Within PBE, AlScYN3 [Imm2, orthorhombic] (pressure: 12 GPa) is found to have a mean atomic volume of 11 Å^3/atom.
Within PBE+U, CuGd2CsS4 [Cmcm, orthorhombic] is found to have a mean atomic volume of 25 Å^3/atom.
Pt3TiSi3Ge [Pm, monoclinic] (-2% uniaxial deformation along [010]) was studied in MACE-MPA-0 (machine-learned potential), where its mean atomic volume equals 16 Å^3/atom.
Within LDA, MnP-type NiGe (+1% uniaxial deformation along [010]) is found to have a mean atomic volume of 13 Å^3/atom. As measured, unstrained NiGe (Pnma) has a volume of 13.40 Å³/atom (diffraction).
ordered Hf0.5Ti0.5C [R-3m, rhombohedral] was studied in PW91, where its mean atomic volume equals 11 Å^3/atom.
Ti4CN3 [Cmmm, orthorhombic] (biaxially strained by +0.8% in the (010) plane) was studied in PBEsol, where its mean atomic volume equals 10 Å^3/atom.
Within LDA, GaIn6As7 [R3m, rhombohedral] (biaxially strained by +1% in the (0001) plane) is found to have a mean atomic volume of 27 Å^3/atom.
Within r2SCAN, Al4Mo6Nb5Ta [C2, monoclinic] (biaxially strained by +1.2% in the (001) plane) is found to have a mean atomic volume of 16 Å^3/atom.
Within PET-MAD-S 1.6 (machine-learned potential), ordered SnS0.5Te0.5 [Cm, monoclinic] is found to have a mean atomic volume of 29 Å^3/atom.
Within PBEsol, ordered MgS0.25Te0.75 [P-4m2, tetragonal] is found to have a mean atomic volume of 30 Å^3/atom.
Within PBEsol, MnHgS2 [R3m, rhombohedral] (remark: not the ground state) is found to have a mean atomic volume of 23 Å^3/atom.
Within PBE+D3(BJ), MoWSe3Te [P3m1, trigonal] (biaxially strained by -1.2% in the (0001) plane) is found to have a mean atomic volume of 20 Å^3/atom.
Cs3BiSbBr9 [P3m1] (+1.2% uniaxial strain along [1-100]) was studied in PBE, where its mean atomic volume equals 42 Å^3/atom.
NbTl3S2Se2 [Fmm2, orthorhombic] was studied in PET-MAD-S 1.6 (machine-learned potential), where its mean atomic volume equals 30 Å^3/atom.
wurtzite ZnS (biaxially strained by -1% in the (0001) plane) was studied in SCAN, where its mean atomic volume equals 19 Å^3/atom. In the lab, unstrained ZnS (P63mc) shows a volume of 19.81 Å³/atom (diffraction).
Within SevenNet-l3i5 (machine-learned potential), NaSb2NbO6 [P4mm, tetragonal] is found to have a mean atomic volume of 16 Å^3/atom.
Within PET-OMat-S (machine-learned potential), Co2RuNb [P4/mmm, tetragonal] is found to have a mean atomic volume of 13 Å^3/atom.
Within PBE, NiFeB2 [Pmn21, orthorhombic] (biaxially strained by -2.4% in the (001) plane) is found to have a mean atomic volume of 8 Å^3/atom.
NiBiO3 [P4mm, tetragonal] was studied in MACE-MPA-0 (machine-learned potential), where its mean atomic volume equals 12 Å^3/atom.
Hf2SrBaO6 [P4/mmm, tetragonal] (biaxially strained by +1% in the (100) plane) was studied in PBEsol, where its mean atomic volume equals 14 Å^3/atom.
Within MACE-MPA-0 (machine-learned potential), RuTiBa2O6 [P4/mmm, tetragonal] is found to have a mean atomic volume of 13 Å^3/atom.
AlN (+1.6% uniaxial deformation along [0001]) was studied in PBEsol+D3, where its mean atomic volume equals 11 Å^3/atom. In experiments on unstrained AlN (P63mc), the volume is 10.43 Å³/atom (diffraction).
Within SCAN, simple cubic Bi is found to have a mean atomic volume of 34 Å^3/atom. When Bi (R-3m) is measured, the volume is 34.99 Å³/atom (4 K, diffraction).
Within PBE+D3(BJ), ordered InAs0.25Sb0.75 [P-43m, cubic] is found to have a mean atomic volume of 33 Å^3/atom.
Mo2WN3 [C2/m, monoclinic] (C2/m configuration, 50% heteroatomic pairs) was studied in PBEsol, where its mean atomic volume equals 10 Å^3/atom.
Ga8Ag3Gd2Tm [Immm, orthorhombic] was studied in PBE+U, where its mean atomic volume equals 19 Å^3/atom.
Within SevenNet-l3i5+D3(BJ) (machine-learned potential), MgGeO3 ilmenite is found to have a mean atomic volume of 10 Å^3/atom. In the lab, it shows a volume of 9.67 Å³/atom (diffraction).
AlInPAs [Pmm2, orthorhombic] was studied in PET-MAD-S 1.6 (machine-learned potential), where its mean atomic volume equals 24 Å^3/atom.
Within PBE, Zn2GeSiN4 [Pc, monoclinic] (-1% uniaxial deformation along [001]) is found to have a mean atomic volume of 11 Å^3/atom.
Within revPBE, wurtzite InSb [P63mc, hexagonal] is found to have a mean atomic volume of 37 Å^3/atom. Experiment gives InSb (F-43m) a volume of 34.12 Å³/atom (diffraction).
Within PBE+D3(BJ), TaSe2 [P63/mmc, hexagonal] is found to have a mean atomic volume of 21 Å^3/atom. In experiments on it, the volume is 21.58 Å³/atom (diffraction).
Within PBEsol, Ru2AlKO6 [Imm2, orthorhombic] (biaxially strained by +0.5% in the (001) plane) is found to have a mean atomic volume of 11 Å^3/atom.